Calculated properties

tetragonal CaTiO3 in I4/mcm, -3% uniaxial strain along [110], other dimensions held by GGA-PBEsol => direction-averaged hole mass mh (harmonic mean) 0.648 m_e
InGa₅N₆ (indium gallium nitride) in Cm by r²SCAN => direction-averaged hole mass mh (harmonic mean) 0.471 m_e
CoSi in Pmmn by GGA-PBE => total magnetic moment per atom 0.22 μ_B/atom
GeSi₃C in R3m by GFN1-xTB (tight binding) (remark: without LO-TO splitting) => top zone-centre optical mode 669 1/cm
LaBi₂O₄Cl in P4/mmm by GGA-PBEsol => incompressibility 70 GPa
CoCu intermetallic in P6̄m2 by r²SCAN => D(E) averaged from about 0.2 eV below to about 0.2 eV above EF 0.580 states/eV per atom, ⟨vF⟩ 4.892 10⁵ m/s, electron spin polarization in an energy window around EF -53.70 %, largest atomic spin magnetic moment 1.982 μB
LaCeNiO₄ (lanthanum cerium nickel oxide) in I4mm by GGA-PBE (remark: doubtful) => D(E) averaged from about 0.2 eV below to about 0.2 eV above EF 0.918 states/eV per atom, largest atomic spin magnetic moment 0.001 μB, electron spin polarization in an energy window around EF 81.51 %
Pt2Mo-type VNi2 in Immm, -1.5% biaxial strain in the (100) plane, other dimensions held by DFT-LDA => ⟨vF⟩ 3.682 10⁵ m/s, energy relative to the unstrained structure 9.755 meV/atom, mean in-plane stress σ∥ (positive = tensile) -10.12 GPa
zinc oxide in P4₂/mnm, ε_[001] = -1%, uniaxial by HSE06@PBE => calculated energy band gap 2.47 eV [measured: unstrained ZnO (phase not stated): band gap 3.37 eV (intrinsic ZnO)]
Fe₂BiAsO₆ in R3, ISPIN = 1 by GGA-PBEsol => D(E) averaged from about 0.2 eV below to about 0.2 eV above EF 0.869 states/eV per atom, total energy with respect to the ferromagnetically initialised solution 400.2 meV per Fe atom
MoAg intermetallic in Cmmm, (100) in-plane biaxial strain of +2% by MACE-MPA-0 (machine-learned potential) => energy relative to the unstrained structure 1.882 meV/atom, mean in-plane stress σ∥ (positive = tensile) 0.848 GPa
germanium monosulfide, 2D sheet, cell parameters taken from GeSe by GGA-PBEsol => direction-averaged hole mass mh (harmonic mean) 0.321 m_e
Sn₃S₅Se in P3m1 by optB88-vdW => direction-averaged hole mass mh (harmonic mean) 0.584 m_e
cubic potassium niobate by HSE06@PBE => calculated energy band gap 3.37 eV
trigonal selenium in P3₂21 by PBE+D3(BJ) => length of lattice vector a 4.041 Å, cell parameter along the c axis 5.134 Å, calculated density 5.417 g/cm³, average nearest-neighbor distance 2.445 Å, shortest Se nearest-neighbour distance 2.445 Å, maximum distance from Se to its first-shell neighbors 2.445 Å [measured: a = 4.364, c = 4.959 Å (metallic, hexagonal A8, 298 K), density 4.8 g/cm³ (grey, 298 K)]
TiPdSi₂ (titanium palladium silicide) in P2₁/m, (100) in-plane biaxial strain of +2.4% by DFT-LDA => D(E) averaged from about 0.2 eV below to about 0.2 eV above EF 0.350 states/eV per atom, energy relative to the unstrained structure 9.241 meV/atom, mean in-plane stress σ∥ (positive = tensile) 4.186 GPa
MgCoSn2H6 in Amm2 by GGA-PBE => length of lattice vector a 5.337 Å, lattice parameter b 3.215 Å, cell parameter along the c axis 13.65 Å, calculated density 4.633 g/cm³, average nearest-neighbor distance 1.673 Å
SbAl₅PAs₅ in Cm by GFN1-xTB (tight binding) => lowest zone-centre optic mode frequency (negative when imaginary) 24.63 1/cm
Pd₂Pt intermetallic in Cmcm, P = 8 GPa by GGA-PBE => calculated energy band gap 0.00 eV
magnesium aluminate in Imma by SevenNet-0 (machine-learned potential) => incompressibility 189 GPa [measured: MgAl2O4 (spinel, Fd-3m): bulk modulus 203.1 GPa (adiabatic)]
AgGaOTe in R3m by MACE-MPA-0 (machine-learned potential) (remark: doubtful: it relaxed to a cell whose proportions differ from the given one's by over 8%) => average volume per atom 21.8 A^3/atom
WMo₃N₂ (tungsten molybdenum nitride) in Imm2 by GGA-PBEsol => D(E) averaged from about 0.2 eV below to about 0.2 eV above EF 0.539 states/eV per atom
In₄GaBi₅ intermetallic in I4̄m2 by GGA-PBE => shear modulus (VRH average) 13.17 GPa, VRH Young's modulus 34.64 GPa, elastic stiffness c11 50.31 GPa, elastic stiffness c12 17.98 GPa, elastic stiffness c13 25.21 GPa, elastic stiffness c33 42.93 GPa
nickeline (NiAs) in P63/mmc, started as P63/mmc by GGA-PBE => E_f -0.29 eV/atom [measured: formation enthalpy -72 kJ/mol (hexagonal, 298 K)]
BaCaTi₂O₆ (barium calcium titanium oxide) in Fm3̄m by r²SCAN => length of lattice vector a 7.856 Å, calculated density 5.056 g/cm³, average nearest-neighbor distance 2.127 Å
Ru2NiAg in R-3m by PET-OMat-S (machine-learned potential) => shear modulus (VRH average) 84.74 GPa, VRH Young's modulus 222.3 GPa, elastic stiffness c11 367.7 GPa, elastic stiffness c12 158.1 GPa, elastic stiffness c13 106.7 GPa, elastic stiffness c33 308.9 GPa
NaLiSc2Te4 in P4/mmm by GGA-PBE => shear modulus (VRH average) 25.30 GPa, VRH Young's modulus 64.08 GPa, elastic stiffness c11 88.45 GPa, elastic stiffness c12 16.68 GPa, elastic stiffness c13 21.04 GPa, elastic stiffness c33 122.9 GPa
TiNbRu₄Al₂ intermetallic in R3̄m by r2SCAN+rVV10 => D(E) averaged from about 0.2 eV below to about 0.2 eV above EF 0.540 states/eV per atom
Mg₂Br₃I in P3m1 by PBE+D3(BJ) (remark: without LO-TO splitting) => top zone-centre optical mode 322 1/cm
indium monosulfide in Pnnm, shear strain of +4.5% between the [100] and [001] directions by B3LYP => calculated smallest valence-to-conduction band gap at the same k-point 2.897 eV [measured: unstrained InS (Pnnm): smallest direct gap 2.45 eV (single crystal, 290 K, electroreflectance)]
ZnFe₂Se₄ (zinc iron selenide) in Fd3̄m, ISPIN = 1 by GGA-PBE => length of lattice vector a 10.18 Å, calculated density 6.212 g/cm³, average nearest-neighbor distance 2.415 Å
SnSi₃Ge₄ in I4̄2m by HSE03 (remark: doubtful: it includes the strain energy of another functional's geometry) => ΔE relative to the I212121 configuration 0.680 meV/atom